Relaxed structures from a DFT study of interstitial Mo in As2Te3 (C2/m)

They can include metastable forms and reference structures, such as a clean host or a free molecule. Learned potentials proposed many of the starting structures, and made any amorphous part.

A periodic cell (As20MoTe30, charge +5, atomic moments summing to 0.8 μB), relaxed in r2SCAN+rVV10:
51
Lattice="-0.8559 0 9.9521 7.3066 -10.0542 0.0239 7.3066 10.0542 0.0239" pbc="T T T"
Te 5.327 -2.013 0.253
Te 5.371 -5.916 0.371
Te 12.92 0.025 0.436
Te 5.37 1.898 0.368
Te 5.612 6.01 0.399
Mo 11.082 -2.014 0.814
As 2.785 -2.015 1.395
As 2.818 1.862 1.363
As 10.125 4.164 1.378
As 9.993 -4.308 1.566
As 10.002 0.284 1.564
Te 7.403 4.07 2.742
Te 7.471 8.04 2.746
Te 7.406 -8.092 2.756
Te 7.677 -3.942 2.924
Te 7.679 -0.076 2.915
Te 3.601 -4.02 3.298
Te 3.603 -0.007 3.302
Te 3.644 4.07 3.434
Te 11.345 -2.01 3.512
Te 10.945 1.963 3.462
As 1.123 -0.018 4.221
As 8.427 6.042 4.242
As 8.465 2.199 4.348
As 8.475 -6.225 4.361
As 8.83 -2.009 4.435
As 5.245 -2.011 5.619
As 5.333 -6.082 5.701
As 5.32 2.061 5.689
As 12.765 0.018 5.906
As 5.451 6.016 5.882
Te 2.782 -2.011 6.515
Te 2.798 2.121 6.468
Te 10.116 3.909 6.494
Te 10.193 -4.07 6.58
Te 10.199 0.058 6.582
Te 6.281 -4.01 7.106
Te 6.277 -0.006 7.098
Te 6.342 -7.96 7.333
Te 6.332 3.933 7.324
Te 6.032 8.044 7.634
As 10.641 -2.007 8.195
As 3.574 -3.964 8.471
As 3.574 -0.063 8.476
As 10.997 2.091 8.739
As 3.679 3.933 8.712
Te 8.008 -2.004 9.403
Te 1.053 0.021 9.528
Te 8.358 6.009 9.55
Te 8.364 -5.978 9.624
Te 8.371 1.949 9.615

A periodic cell (As20MoTe30, charge +4), relaxed in r2SCAN+rVV10 with forces of up to 0.15 eV/Å left:
51
Lattice="-0.8559 0 9.9521 7.3066 -10.0542 0.0239 7.3066 10.0542 0.0239" pbc="T T T"
Te 5.397 -2.011 0.318
Te 5.375 6.053 0.345
Te 5.407 -5.878 0.449
Te 12.688 -0.021 0.361
Te 5.407 1.855 0.454
As 2.795 -2.009 1.338
As 10.241 -4.297 1.384
As 10.245 0.275 1.379
As 2.793 1.846 1.38
As 10.101 4.183 1.402
Mo 9.006 -2.011 2.063
Te 7.326 -8.113 2.494
Te 7.33 4.09 2.494
Te 7.38 8.043 2.528
Te 7.296 -3.882 2.997
Te 7.3 -0.137 2.988
Te 3.43 -4.057 3.414
Te 3.432 0.035 3.413
Te 10.792 1.982 3.371
Te 3.481 4.045 3.351
Te 11.188 -2.008 3.563
As 8.256 -6.12 4.054
As 0.904 -0.01 4.074
As 8.262 2.096 4.051
As 8.211 6.043 4.1
As 9.224 -2.013 5.275
As 5.368 -6.051 5.75
As 5.45 -2.01 5.715
As 12.637 0.021 5.845
As 5.376 2.035 5.753
As 5.333 6.015 5.825
Te 2.922 -2.01 6.499
Te 10.082 -4.119 6.648
Te 2.894 2.054 6.573
Te 10.193 3.98 6.602
Te 10.08 0.099 6.654
Te 6.363 -4.034 7.231
Te 6.365 0.012 7.234
Te 6.299 -8.044 7.313
Te 6.301 4.026 7.321
Te 6.332 8.045 7.281
As 3.637 -3.923 8.492
As 3.638 -0.102 8.491
As 10.866 -2.012 8.618
As 10.976 2.3 8.7
As 3.667 3.731 8.679
Te 8.18 -2.016 9.386
Te 1.067 -0.044 9.501
Te 8.371 6.075 9.527
Te 8.358 -6.053 9.583
Te 8.36 2.03 9.579

A periodic cell (As20MoTe30, charge -2), relaxed in r2SCAN+rVV10 with forces of up to 0.12 eV/Å left:
51
Lattice="-0.8559 0 9.9521 7.3066 -10.0542 0.0239 7.3066 10.0542 0.0239" pbc="T T T"
Te 5.559 -2.05 0.325
Te 12.811 0.095 0.372
Te 5.548 -5.871 0.461
Te 5.339 1.902 0.489
Te 4.968 6.136 0.531
As 9.7 -3.937 1.338
As 10.231 4.097 1.314
As 2.933 -2.125 1.386
As 10.327 0.266 1.451
As 2.786 1.738 1.478
Te 7.542 8.042 2.291
Te 7.391 4.037 2.389
Te 7.326 -8.055 2.634
Te 7.365 0.093 2.858
Te 6.725 -3.831 3.314
Te 10.899 2.07 3.441
Te 3.381 -4.035 3.521
Te 11.585 -2.168 3.451
Te 3.446 -0.035 3.504
Te 3.962 3.951 3.594
Mo 9.425 -3.884 3.814
As 8.146 6.038 4.005
As 0.85 -0.072 4.053
As 8.336 2.195 4.108
As 8.758 -6.265 4.338
As 8.43 -1.721 4.638
As 12.255 -0.495 5.416
As 6.076 -2.044 5.546
As 5.842 -6.069 5.85
As 5.208 2.13 5.883
As 5.289 5.864 5.877
Te 10.578 4.013 6.447
Te 3.05 -1.979 6.495
Te 9.819 -0.117 6.458
Te 10.03 -4.061 6.573
Te 2.691 2.002 6.775
Te 6.137 8.014 7.238
Te 6.614 -3.967 7.323
Te 6.446 0.157 7.382
Te 6.539 -8.113 7.478
Te 6.224 3.969 7.493
As 3.785 -3.843 8.309
As 10.676 -2.014 8.502
As 3.697 -0.188 8.49
As 11.351 2.228 8.658
As 3.445 3.829 8.798
Te 8.507 6.039 9.474
Te 8.164 -1.889 9.608
Te 1.089 -0.098 9.619
Te 8.506 2.054 9.615
Te 8.159 -6.089 9.748

A periodic cell (As20MoTe30, charge -3, atomic moments summing to 2.2 μB), relaxed in r2SCAN+rVV10 with forces of up to 0.11 eV/Å left:
51
Lattice="-0.8559 0 9.9521 7.3066 -10.0542 0.0239 7.3066 10.0542 0.0239" pbc="T T T"
Te 5.581 -2.061 0.249
Te 5.361 -5.963 0.371
Te 5.533 2.078 0.361
Te 5.075 6.031 0.523
Te 11.896 0.063 0.834
As 9.276 0.32 1.326
As 10.076 4.267 1.291
As 2.854 -1.981 1.361
As 2.817 1.884 1.433
Mo 7.978 -1.914 1.592
As 9.339 -4.102 1.842
Te 7.587 8.073 2.373
Te 7.651 -8.004 2.729
Te 7.393 3.989 2.832
Te 6.992 -4.083 3.043
Te 6.574 -0.096 3.201
Te 3.469 -4.094 3.342
Te 3.406 -0.048 3.452
Te 11.831 2.002 3.464
Te 11.784 -2.013 3.594
Te 4.062 4.033 3.573
As 9.309 1.101 3.698
As 9.229 -1.452 3.867
As 0.831 -0.071 4.138
As 8.244 6.041 4.11
As 9.115 -6.083 4.994
As 5.201 2.308 5.551
As 5.093 6.18 5.635
As 5.348 -6.374 5.699
As 5.851 -2.05 5.759
As 12.502 -0.124 5.758
Te 3.296 -2.095 6.237
Te 2.708 1.979 6.529
Te 9.855 -3.961 6.569
Te 10.118 3.916 6.559
Te 10 0.072 6.671
Te 6.476 0.187 7.201
Te 6.249 4.101 7.186
Te 6.463 -4.308 7.332
Te 6.191 7.99 7.298
Te 6.275 -8.156 7.424
As 3.784 -4.12 8.301
As 4.088 0.051 8.619
As 10.673 2.037 8.596
As 3.462 4.173 8.731
As 10.686 -1.961 8.923
Te 8.052 -2.11 9.062
Te 8.009 2.24 9.319
Te 1.229 0.007 9.547
Te 8.402 6.085 9.482
Te 8.142 -6.001 9.764

A periodic cell (As20MoTe30, charge +6), relaxed in HSE06:
51
Lattice="-0.8559 0 9.9521 7.3066 -10.0542 0.0239 7.3066 10.0542 0.0239" pbc="T T T"
Te 5.321 -2.005 0.328
Te 5.364 -5.916 0.366
Te 12.874 -0.031 0.393
Te 5.352 1.9 0.363
Te 5.557 6.05 0.357
Mo 11.053 -2.02 0.761
As 2.764 -2.016 1.409
As 2.841 1.829 1.4
As 10.155 4.194 1.416
As 10.034 -4.36 1.502
As 10.072 0.34 1.499
Te 7.414 -8.071 2.715
Te 7.416 4.039 2.693
Te 7.45 8.034 2.67
Te 7.723 -0.037 2.829
Te 7.714 -3.978 2.851
Te 3.539 -4.036 3.364
Te 11.345 -2.009 3.438
Te 3.539 0.004 3.361
Te 3.643 4.078 3.426
Te 10.95 1.965 3.459
As 1.055 -0.016 4.171
As 8.359 6.032 4.189
As 8.455 -6.164 4.299
As 8.851 -2.004 4.32
As 8.448 2.133 4.279
As 5.383 -2.012 5.726
As 5.369 2.009 5.74
As 5.409 -6.023 5.76
As 12.713 0.028 5.918
As 5.395 6.001 5.891
Te 10.166 -4.077 6.547
Te 2.915 -2.012 6.521
Te 10.177 0.064 6.55
Te 2.863 2.096 6.514
Te 10.204 3.94 6.545
Te 6.331 -4.002 7.249
Te 6.307 -0.003 7.229
Te 6.328 -7.971 7.332
Te 6.302 3.939 7.325
Te 5.92 8.04 7.68
As 10.636 -2.009 8.141
As 3.612 -3.921 8.537
As 3.598 -0.103 8.532
As 10.94 2.237 8.624
As 3.61 3.801 8.607
Te 8.357 -6.061 9.618
Te 7.914 -1.985 9.591
Te 1.074 -0.015 9.595
Te 8.382 2.033 9.612
Te 8.391 6.036 9.61

A periodic cell (As20MoTe30, charge +5, net moment 1 μB), relaxed in HSE06:
51
Lattice="-0.8559 0 9.9521 7.3066 -10.0542 0.0239 7.3066 10.0542 0.0239" pbc="T T T"
Te 5.297 -2.011 0.22
Te 5.347 -5.913 0.347
Te 5.342 1.891 0.347
Te 12.913 0.026 0.405
Te 5.601 6.008 0.37
Mo 11.079 -2.013 0.804
As 2.791 -2.016 1.381
As 2.827 1.85 1.369
As 10.135 4.175 1.383
As 10.011 -4.32 1.567
As 10.023 0.298 1.562
Te 7.494 8.04 2.739
Te 7.445 -8.078 2.771
Te 7.438 4.056 2.751
Te 7.733 -3.949 2.911
Te 7.734 -0.064 2.901
Te 3.595 -4.02 3.278
Te 3.6 -0.009 3.281
Te 3.661 4.08 3.43
Te 11.361 -2.008 3.491
Te 10.963 1.956 3.453
As 1.144 -0.019 4.202
As 8.445 6.041 4.221
As 8.499 2.183 4.347
As 8.511 -6.209 4.366
As 8.874 -2.006 4.4
As 5.317 -6.081 5.724
As 5.239 -2.011 5.65
As 5.301 2.061 5.713
As 12.73 0.012 5.926
As 5.418 6.022 5.901
Te 2.788 -2.013 6.516
Te 2.8 2.132 6.456
Te 10.121 3.901 6.48
Te 10.188 -4.061 6.591
Te 10.193 0.05 6.595
Te 6.248 -4.009 7.13
Te 6.242 -0.006 7.121
Te 6.316 -7.969 7.337
Te 6.306 3.941 7.33
Te 5.982 8.044 7.645
As 10.634 -2.007 8.187
As 3.543 -3.96 8.475
As 3.538 -0.068 8.479
As 10.977 2.093 8.748
As 3.658 3.933 8.724
Te 8.018 -2.01 9.403
Te 8.374 -5.98 9.642
Te 1.048 0.025 9.563
Te 8.383 1.951 9.633
Te 8.36 6.004 9.582

A periodic cell (As20MoTe30, charge +4, net moment 2 μB), relaxed in HSE06:
51
Lattice="-0.8559 0 9.9521 7.3066 -10.0542 0.0239 7.3066 10.0542 0.0239" pbc="T T T"
Te 5.36 -2.033 0.241
Te 5.366 1.93 0.337
Te 5.693 6.077 0.345
Te 5.412 -5.925 0.381
Te 12.894 0.105 0.536
Mo 11.094 -2.028 0.811
As 10.157 4.123 1.328
As 2.838 -2.103 1.408
As 2.876 1.814 1.363
As 10.168 0.349 1.497
As 9.891 -4.247 1.634
Te 7.411 4.056 2.59
Te 7.531 8.022 2.711
Te 7.695 0.037 2.788
Te 7.558 -8.176 2.928
Te 7.673 -3.752 2.887
Te 3.735 -0.066 3.25
Te 3.56 -4.052 3.331
Te 3.767 4.124 3.342
Te 11.313 -1.93 3.54
Te 10.891 2.018 3.471
As 1.296 -0.137 4.239
As 8.376 2.17 4.219
As 8.376 5.974 4.16
As 8.79 -1.874 4.339
As 8.779 -6.457 4.54
As 5.149 2.105 5.61
As 5.233 -2.028 5.66
As 5.494 -6.042 5.767
As 5.259 6.046 5.811
As 12.744 0.039 5.878
Te 2.621 2.106 6.41
Te 10.303 3.923 6.493
Te 10.054 -3.989 6.639
Te 2.777 -2.065 6.572
Te 10.225 0.139 6.619
Te 6.16 0.074 7.031
Te 6.325 -3.961 7.202
Te 6.205 3.957 7.215
Te 6.415 -7.991 7.364
Te 6.008 8.039 7.499
As 10.567 -1.935 8.19
As 3.636 -4.055 8.492
As 3.517 -0.198 8.505
As 11.08 2.105 8.689
As 3.731 4.082 8.85
Te 8.04 -1.791 9.299
Te 8.425 5.974 9.532
Te 1.047 -0.031 9.599
Te 8.477 2.001 9.577
Te 8.392 -5.958 9.73

A periodic cell (As20MoTe30, charge +3, net moment 3 μB), relaxed in HSE06:
51
Lattice="-0.8559 0 9.9521 7.3066 -10.0542 0.0239 7.3066 10.0542 0.0239" pbc="T T T"
Te 5.321 -2.013 0.222
Te 5.351 -5.936 0.363
Te 5.354 1.913 0.359
Te 12.883 0.086 0.512
Te 5.584 5.951 0.476
Mo 11.079 -2.014 0.818
As 2.841 -2.012 1.415
As 2.829 1.888 1.357
As 10.132 4.143 1.378
As 10.046 -4.324 1.535
As 10.052 0.3 1.533
Te 7.503 8.043 2.744
Te 7.458 -8.077 2.77
Te 7.688 -0.078 2.846
Te 7.45 4.055 2.756
Te 7.693 -3.946 2.854
Te 3.616 -4.025 3.309
Te 3.623 -0.001 3.312
Te 10.927 1.97 3.43
Te 3.633 4.065 3.405
Te 11.319 -2.009 3.551
As 1.161 -0.015 4.202
As 8.46 6.042 4.222
As 8.486 -6.156 4.316
As 8.469 2.128 4.303
As 8.811 -2.008 4.351
As 5.187 -2.013 5.684
As 5.328 2.058 5.747
As 5.34 -6.083 5.757
As 5.36 6.028 5.835
As 12.676 0.009 5.863
Te 2.841 2.131 6.467
Te 10.158 3.898 6.492
Te 10.14 -4.059 6.639
Te 2.727 -2.014 6.58
Te 10.147 0.045 6.635
Te 6.233 -3.994 7.163
Te 6.229 -0.027 7.156
Te 6.33 -8.004 7.342
Te 6.322 3.979 7.329
Te 6.137 8.043 7.416
As 10.642 -2.007 8.206
As 3.529 -3.99 8.489
As 3.53 -0.038 8.49
As 11.027 2.056 8.749
As 3.72 3.976 8.723
Te 8.005 -2.005 9.304
Te 8.403 -6.006 9.629
Te 1.046 0.015 9.583
Te 8.404 1.98 9.627
Te 8.353 6.015 9.604

A periodic cell (As20MoTe30, charge +1, net moment 1 μB), relaxed in HSE06:
51
Lattice="-0.8559 0 9.9521 7.3066 -10.0542 0.0239 7.3066 10.0542 0.0239" pbc="T T T"
Te 5.4 -6.048 0.335
Te 5.405 -2.021 0.382
Te 12.736 0.059 0.355
Te 5.407 1.982 0.363
Te 5.346 6.026 0.374
As 10.13 -3.959 1.066
As 2.91 -2.081 1.429
As 10.202 4.02 1.384
As 10.286 0.046 1.541
As 2.893 1.871 1.468
Te 7.061 -3.852 2.701
Te 7.529 0.049 2.713
Te 7.494 4.007 2.676
Te 7.484 8.038 2.652
Te 7.593 -7.981 2.795
Te 3.58 -4.017 3.446
Te 3.643 0.001 3.371
Te 10.962 1.987 3.426
Te 11.274 -1.883 3.483
Mo 9.58 -3.913 3.563
Te 3.905 3.872 3.58
As 1.143 -0.029 4.16
As 8.467 2.033 4.197
As 8.389 6.036 4.178
As 7.87 -2.065 4.324
As 8.781 -6.229 4.49
As 5.384 -6.049 5.794
As 5.249 -2.003 5.827
As 12.625 -0.023 5.775
As 5.348 6.003 5.778
As 5.213 2.032 5.855
Te 10.111 -3.962 6.363
Te 10.207 4.026 6.576
Te 2.758 -2.002 6.681
Te 10.151 -0.015 6.652
Te 2.773 1.934 6.772
Te 6.316 -4.003 7.242
Te 6.304 -8.054 7.294
Te 6.252 -0.048 7.329
Te 6.23 4.019 7.331
Te 6.248 8.047 7.28
As 10.881 2.065 8.539
As 3.665 -4.016 8.593
As 10.937 -1.816 8.575
As 3.542 -0.072 8.553
As 3.608 3.873 8.653
Te 8.382 -1.923 9.586
Te 8.367 -6.032 9.664
Te 1.066 -0.012 9.662
Te 8.409 2.015 9.655
Te 8.454 6.01 9.665

A periodic cell (As20MoTe30, net moment 2 μB), relaxed in HSE06:
51
Lattice="-0.8559 0 9.9521 7.3066 -10.0542 0.0239 7.3066 10.0542 0.0239" pbc="T T T"
Te 5.401 -6.07 0.333
Te 5.504 -2.021 0.353
Te 12.763 0.071 0.353
Te 5.448 1.998 0.367
Te 5.231 6.038 0.442
As 10.017 -3.977 1.076
As 10.168 3.999 1.29
As 2.988 -2.094 1.463
As 2.943 1.837 1.47
As 10.387 -0.028 1.721
Te 7.481 4.014 2.639
Te 7.615 8.093 2.6
Te 7.58 0.056 2.705
Te 7.636 -8.026 2.803
Te 6.934 -3.897 2.825
Te 11.377 -1.953 3.395
Te 3.759 0.014 3.356
Te 10.99 2.013 3.443
Te 3.559 -4.017 3.503
Mo 9.485 -3.908 3.592
Te 3.907 3.919 3.588
As 1.261 -0.035 4.175
As 8.472 2.065 4.187
As 8.367 6.044 4.153
As 7.873 -2.044 4.348
As 8.771 -6.243 4.494
As 12.444 -0.079 5.645
As 5.428 -6.056 5.782
As 5.293 -2.003 5.833
As 5.236 5.969 5.767
As 5.149 2.068 5.855
Te 10.003 -3.945 6.4
Te 10.24 4.039 6.563
Te 2.794 -1.987 6.692
Te 10.034 -0.008 6.694
Te 2.714 1.945 6.79
Te 6.289 -8.115 7.213
Te 6.367 -4.013 7.244
Te 6.176 8.065 7.169
Te 6.266 -0.003 7.317
Te 6.195 4.039 7.324
As 3.583 -0.096 8.539
As 10.879 2.052 8.51
As 3.739 -4.005 8.598
As 10.891 -1.784 8.609
As 3.597 3.89 8.7
Te 8.349 -1.887 9.628
Te 8.406 2.058 9.611
Te 8.499 6.063 9.65
Te 8.345 -6.076 9.674
Te 1.113 -0.03 9.672

A periodic cell (As20MoTe30, charge -1, net moment 1 μB), relaxed in HSE06:
51
Lattice="-0.8559 0 9.9521 7.3066 -10.0542 0.0239 7.3066 10.0542 0.0239" pbc="T T T"
Te 5.398 -6.055 0.32
Te 12.769 0.04 0.326
Te 5.523 -2.001 0.351
Te 5.42 2.017 0.357
Te 5.16 6.039 0.495
As 9.953 -4.034 1.183
As 10.181 3.998 1.264
As 2.906 1.842 1.41
As 3.01 -2.093 1.467
As 10.375 0.023 1.655
Te 7.63 8.107 2.592
Te 7.48 4.02 2.658
Te 7.611 -8.025 2.77
Te 7.584 0.058 2.759
Te 6.942 -3.814 2.853
Te 3.733 0.045 3.345
Te 11.428 -1.959 3.402
Te 11.004 2.04 3.43
Te 3.563 -4.013 3.513
Mo 9.509 -3.874 3.633
Te 3.925 3.925 3.632
As 1.246 -0.006 4.158
As 8.496 2.084 4.195
As 8.364 6.057 4.152
As 8.747 -6.195 4.418
As 7.893 -2.031 4.407
As 12.244 -0.263 5.439
As 5.322 -2.001 5.842
As 5.146 2.12 5.843
As 5.257 5.97 5.786
As 5.558 -6.081 5.856
Te 10.024 -3.943 6.429
Te 10.336 4.034 6.547
Te 2.813 -1.968 6.681
Te 9.957 -0.02 6.707
Te 2.715 1.974 6.79
Te 6.167 8.106 7.105
Te 6.338 -8.122 7.297
Te 6.396 -3.974 7.297
Te 6.271 -0.007 7.319
Te 6.185 4.041 7.361
As 3.614 -0.096 8.549
As 10.977 1.999 8.468
As 3.746 -4.019 8.578
As 10.879 -1.862 8.598
As 3.505 3.88 8.677
Te 8.249 -6.111 9.607
Te 8.436 2.01 9.634
Te 8.495 6.068 9.633
Te 8.352 -1.937 9.689
Te 1.114 -0.043 9.674

A periodic cell (As20MoTe30, charge +4), relaxed in HSE06:
51
Lattice="-0.8559 0 9.9521 7.3066 -10.0542 0.0239 7.3066 10.0542 0.0239" pbc="T T T"
Te 5.276 -2.012 0.211
Te 13.004 -0.064 0.316
Te 5.694 6.102 0.283
Te 5.373 -5.932 0.371
Te 5.371 1.906 0.371
Mo 11.099 -2.011 0.847
As 2.778 -2.013 1.372
As 2.835 1.884 1.353
As 10.143 4.145 1.374
As 9.984 -4.243 1.607
As 9.975 0.217 1.59
Te 7.462 -8.096 2.727
Te 7.456 4.078 2.713
Te 7.48 8.046 2.824
Te 7.727 -3.903 2.942
Te 7.72 -0.111 2.941
Te 3.617 -3.995 3.237
Te 3.624 -0.031 3.239
Te 10.94 1.962 3.416
Te 3.642 4.062 3.404
Te 11.357 -2.001 3.502
As 1.184 0.014 4.214
As 8.484 6.015 4.232
As 8.51 -6.246 4.329
As 8.498 2.223 4.319
As 8.859 -2.006 4.487
As 5.284 -6.08 5.713
As 5.231 -2.012 5.652
As 5.283 2.057 5.717
As 12.683 0.023 5.926
As 5.375 6.005 5.905
Te 2.771 2.115 6.415
Te 10.081 3.919 6.432
Te 2.774 -2.013 6.539
Te 10.151 -4.098 6.588
Te 10.149 0.082 6.583
Te 6.271 -4.015 7.094
Te 6.273 -0.01 7.097
Te 6.313 -7.966 7.309
Te 6.309 3.942 7.312
Te 5.89 8.042 7.675
As 10.526 -2.005 8.191
As 3.535 -3.987 8.458
As 3.535 -0.035 8.459
As 3.739 4 8.83
As 11.053 2.031 8.854
Te 7.985 -2.032 9.488
Te 1.068 0.068 9.514
Te 8.374 5.965 9.539
Te 8.421 -5.927 9.674
Te 8.424 1.906 9.662

A periodic cell (As20MoTe30, charge +4, net moment 2 μB), relaxed in HSE06 with forces of up to 0.13 eV/Å left:
51
Lattice="-0.8559 0 9.9521 7.3066 -10.0542 0.0239 7.3066 10.0542 0.0239" pbc="T T T"
Te 5.278 -2.012 0.195
Te 5.363 -5.925 0.36
Te 12.965 -0.002 0.401
Te 5.364 1.902 0.36
Te 5.659 6.038 0.372
Mo 11.078 -2.012 0.802
As 2.839 1.88 1.341
As 2.788 -2.012 1.387
As 10.145 4.151 1.359
As 9.993 -4.29 1.578
As 9.995 0.267 1.573
Te 7.477 -8.082 2.782
Te 7.471 4.06 2.77
Te 7.511 8.042 2.773
Te 7.754 -3.931 2.931
Te 7.752 -0.094 2.922
Te 3.63 -3.998 3.248
Te 3.635 -0.028 3.253
Te 10.976 1.971 3.398
Te 3.675 4.062 3.377
Te 11.403 -2.008 3.514
As 1.193 -0.005 4.212
As 8.496 6.031 4.232
As 8.567 -6.246 4.373
As 8.921 -2.01 4.43
As 8.557 2.22 4.361
As 5.231 -2.011 5.649
As 5.295 -6.085 5.705
As 5.291 2.061 5.7
As 12.643 0.021 5.903
As 5.332 6.013 5.878
Te 2.782 2.114 6.396
Te 10.091 3.915 6.416
Te 2.781 -2.013 6.539
Te 10.11 -4.091 6.621
Te 10.112 0.075 6.623
Te 6.24 -4.019 7.122
Te 6.239 -0.003 7.121
Te 6.302 -7.976 7.316
Te 6.299 3.953 7.309
Te 5.863 8.044 7.624
As 10.503 -2.008 8.2
As 3.519 -3.978 8.459
As 3.517 -0.045 8.463
As 11.059 2.015 8.826
As 3.752 4.014 8.801
Te 7.908 -2.011 9.471
Te 1.049 0.046 9.532
Te 8.357 5.987 9.553
Te 8.412 -5.969 9.663
Te 8.412 1.943 9.656

A periodic cell (As20MoTe30, charge +2), relaxed in HSE06:
51
Lattice="-0.8559 0 9.9521 7.3066 -10.0542 0.0239 7.3066 10.0542 0.0239" pbc="T T T"
Te 5.482 -2.015 0.27
Te 5.412 -5.922 0.359
Te 5.411 1.903 0.366
Te 12.744 -0.004 0.575
Te 5.435 6.037 0.55
Mo 10.736 -2.01 0.878
As 2.786 -2.017 1.437
As 2.879 1.885 1.406
As 10.188 4.141 1.423
As 9.69 -4.234 1.523
As 9.695 0.213 1.515
Te 7.438 -4.006 2.829
Te 7.44 -0.008 2.818
Te 7.697 8.039 2.863
Te 7.617 -8.087 2.995
Te 7.619 4.063 2.997
Te 11.027 1.826 3.208
Te 3.719 4.206 3.188
Te 3.758 -4.041 3.256
Te 3.755 0.02 3.262
Te 10.946 -2.007 3.653
As 8.394 -2.005 4.246
As 1.411 -0.05 4.398
As 8.725 6.077 4.425
As 8.808 -6.329 4.563
As 8.812 2.306 4.562
As 5.207 -6.152 5.597
As 5.202 2.126 5.595
As 5.241 6.034 5.645
As 5.302 -2.006 5.726
As 12.552 -0.009 5.668
Te 2.793 -2.01 6.409
Te 2.699 2.122 6.356
Te 10.006 3.912 6.373
Te 10.167 -3.899 6.841
Te 10.172 -0.126 6.837
Te 6.511 8.038 6.834
Te 6.253 -4.134 7.115
Te 6.252 0.113 7.119
Te 6.246 -8.038 7.182
Te 6.244 4.01 7.179
As 3.594 4.295 8.643
As 3.677 -3.976 8.688
As 11.178 -2.012 8.663
As 3.675 -0.047 8.699
As 10.911 1.737 8.663
Te 7.98 -2.015 9.048
Te 8.3 -5.952 9.575
Te 1.09 0.011 9.616
Te 8.309 1.937 9.571
Te 8.399 6.021 9.639

A periodic cell (As20MoTe30), relaxed in HSE06:
51
Lattice="-0.8559 0 9.9521 7.3066 -10.0542 0.0239 7.3066 10.0542 0.0239" pbc="T T T"
Te 5.412 -6.04 0.308
Te 12.747 0.046 0.311
Te 5.479 -2.018 0.365
Te 5.401 1.989 0.39
Te 5.198 6.03 0.496
As 9.981 -4.044 1.165
As 10.212 4.007 1.294
As 2.986 -2.117 1.444
As 2.882 1.804 1.432
As 10.271 0.188 1.481
Te 7.506 4.057 2.712
Te 7.598 8.059 2.669
Te 7.602 -8.04 2.778
Te 7.037 -3.677 2.794
Te 7.574 0.114 2.828
Te 3.71 0.032 3.349
Te 11.386 -1.985 3.387
Te 11.027 2.035 3.398
Te 3.633 -4.011 3.479
Mo 9.518 -3.891 3.621
Te 3.906 3.914 3.676
As 1.22 -0.015 4.189
As 8.542 2.13 4.235
As 8.444 6.055 4.206
As 8.714 -6.188 4.419
As 7.922 -1.979 4.466
As 12.27 -0.408 5.383
As 5.523 -6.046 5.813
As 5.261 -1.975 5.832
As 5.284 5.917 5.803
As 5.139 2.092 5.854
Te 10.048 -3.972 6.427
Te 10.317 4.038 6.54
Te 2.768 -1.963 6.678
Te 10.013 -0.051 6.684
Te 2.714 1.969 6.827
Te 6.174 8.046 7.124
Te 6.319 -8.062 7.278
Te 6.351 -3.952 7.263
Te 6.23 -0.008 7.341
Te 6.202 3.989 7.376
As 11.083 1.99 8.417
As 3.573 -0.068 8.537
As 3.737 -4.04 8.574
As 10.877 -1.88 8.578
As 3.546 3.884 8.728
Te 8.272 -6.073 9.617
Te 8.347 -1.943 9.625
Te 8.485 6.035 9.632
Te 1.081 -0.048 9.678
Te 8.419 2.021 9.65

A periodic cell (As20MoTe30, net moment 2 μB), relaxed in HSE06 with forces of up to 0.12 eV/Å left:
51
Lattice="-0.8559 0 9.9521 7.3066 -10.0542 0.0239 7.3066 10.0542 0.0239" pbc="T T T"
Te 5.411 -6.03 0.317
Te 5.497 -2.019 0.335
Te 12.778 0.068 0.316
Te 5.401 1.991 0.41
Te 5.215 6.061 0.487
As 9.996 -3.961 1.111
As 10.2 4.014 1.298
As 2.983 -2.114 1.465
As 10.307 0.187 1.504
As 2.893 1.821 1.46
Te 7.638 8.077 2.629
Te 7.498 4.039 2.716
Te 7.595 -8.031 2.809
Te 6.977 -3.819 2.831
Te 7.582 0.099 2.751
Te 11.469 -2.014 3.426
Te 3.733 0.033 3.355
Te 11.023 2.033 3.395
Te 3.605 -4.01 3.493
Mo 9.503 -3.897 3.648
Te 3.896 3.9 3.612
As 1.241 -0.026 4.189
As 8.528 2.091 4.215
As 8.42 6.057 4.2
As 7.909 -1.997 4.385
As 8.743 -6.243 4.469
As 12.287 -0.411 5.4
As 5.528 -6.031 5.811
As 5.28 -1.975 5.805
As 5.224 5.89 5.766
As 5.107 2.059 5.886
Te 9.999 -3.971 6.445
Te 10.314 4.029 6.519
Te 2.781 -1.956 6.672
Te 10.031 -0.037 6.679
Te 2.672 1.978 6.839
Te 6.143 7.991 7.123
Te 6.332 -8.035 7.292
Te 6.355 -3.944 7.255
Te 6.225 -0.007 7.33
Te 6.171 3.985 7.371
As 11.095 2.035 8.433
As 3.727 -4.013 8.572
As 10.896 -1.828 8.578
As 3.557 -0.088 8.564
As 3.557 3.873 8.734
Te 8.345 -1.898 9.591
Te 8.474 6.055 9.633
Te 8.293 -6.027 9.676
Te 1.067 -0.048 9.686
Te 8.446 2.013 9.664
